DFT results

crystal; symmetry; system; measured; theory; remark; result
(1 1 0) Ag₂GeS₂Se surface; No. 36; slab thickness = 6.0 Å; -; HSE12s; -; calculated E_g^dir 2.895 eV
In2SnO5; Cmcm; (001) surface, 10.5 Å film; -; HSE12; -; calculated E_g^dir 3.538 eV
ordered Mg₀.₄Cd₀.₆Se₀.₄Te₀.₆; No. 119; -; -; optPBE-vdW; -; calculated E_g^dir 1.109 eV
(1 0 0) AuBaSn surface; No. 44; slab thickness = 4.9 Å; -; PBEsol; doubtful: the gap is so narrow that the bands may be crossed or inverted; calculated E_g^dir 0.124 eV
PtS₄Se₂Sn₂; No. 8; -; -; HSE06+D3; -; calculated E_g^dir 2.202 eV
(0 1 0) BrF₂HgRb surface; No. 11; slab thickness = 4.8 Å; -; HSE12s; -; calculated E_g^dir 4.384 eV
HgPoSe₂; No. 12; sheet, 1 ML; -; HSEsol; -; calculated E_g^dir 2.186 eV
MgAgP; F-43m; (110) surface, 6.4 Å film; -; HSE12s; -; calculated E_g^dir 0.607 eV
(0 0 1) FeSSe surface; No. 198; slab thickness = 5.5 Å; -; HSE06; -; calculated E_g^dir 2.737 eV
Mg2CdHgTe4; P3m1; (11-20) surface, 11.4 Å film; -; SOGGA; -; calculated E_g^dir 1.383 eV
UO3; P212121; (100) surface, 5.2 Å film; bulk UO3 (P21): band gap = 2.17 eV (experimental value quoted from Idriss); HSE06; -; calculated E_g^dir 4.058 eV
Li2BaSiTe4; I-42m; (100) surface, 3.7 Å film; -; SOGGA; -; calculated E_g^dir 1.644 eV
BaCuAs; P213; (001) surface, 16.5 Å film; -; AM05; -; calculated E_g^dir 0.931 eV
Ba₂OP₂Sr₂; No. 139; -; -; r2SCAN; -; calculated E_g^dir 0.932 eV
elemental phosphorus; No. 164; sheet, 3-layer-thick film; P (black phosphorus, 5 layers, Cmce): optical gap = 0.69 eV (few layers, 5 layers, 300 K, photoluminescence); rev-vdW-DF2; -; calculated E_g^dir 1.567 eV
ordered GeSe₀.₅Te₀.₅; No. 26; -; -; r2SCAN+rVV10; -; calculated E_g^dir 0.905 eV
Li4ZnN2; R-3m; (11-20) surface, 9.0 Å film; -; PBEsol; -; calculated E_g^dir 1.337 eV
CoPS; Pca21; (100) surface, 10.7 Å film; -; HSE06; -; calculated E_g^dir 1.108 eV
(112̄0) As₄CaMg₅ surface; No. 164; slab thickness = 4.3 Å; -; HSE06; -; calculated E_g^dir 1.804 eV
FH₄Na₅; No. 12; -; -; optB88-vdW; -; calculated E_g^dir 4.715 eV
Ba₄BrSbTe₂; No. 139; -; -; HSE06; -; "calculated E_g^dir 1.257 eV; directionally averaged hole effective mass (harmonic mean) 0.414 m_0"
(112̄0) ordered Cd₀.₆Zn₀.₄Se₀.₂Te₀.₈ surface; No. 160; slab thickness = 6.6 Å; -; r2SCAN; -; calculated E_g^dir 1.936 eV
(0 1 0) Pb₅Se₇Sn₂ surface; No. 12; slab thickness = 13.4 Å; -; HSE06; -; calculated E_g^dir 1.107 eV
TiSnPtS6; Cm; sheet, 2 layers; -; HSEsol; -; calculated E_g^dir 1.685 eV
(0 1 0) BaBiCuSe₃ surface; No. 11; slab thickness = 6.2 Å; -; N12; -; calculated E_g^dir 1.034 eV
(0 1 0) Cu₃O₄Ti surface; No. 8; slab thickness = 5.9 Å; -; r2SCAN; doubtful: the gap is so narrow that the bands may be crossed or inverted; calculated E_g^dir 0.034 eV
BaZn2Sb2; P-3m1; (11-20) surface, 9.1 Å film; -; PBEsol; -; calculated E_g^dir 0.803 eV
TlI3; Pnma; -; -; HSE06; -; calculated E_g^dir 2.648 eV
In4AlAs5; I-4; (100) surface, 14.2 Å film; -; r2SCAN+rVV10; -; calculated E_g^dir 1.085 eV
AgVF6; C2/m; (100) surface, 3.9 Å film; -; HSEsol+SOC; -; calculated E_g^dir 2.239 eV
GaAl2B2As5; R3m; (11-20) surface, 3.8 Å film; -; HSE06; -; calculated E_g^dir 1.860 eV
(1 0 0) ordered AlP₀.₆As₀.₄ surface; No. 5; slab thickness = 8.8 Å; -; r2SCAN; -; calculated E_g^dir 0.873 eV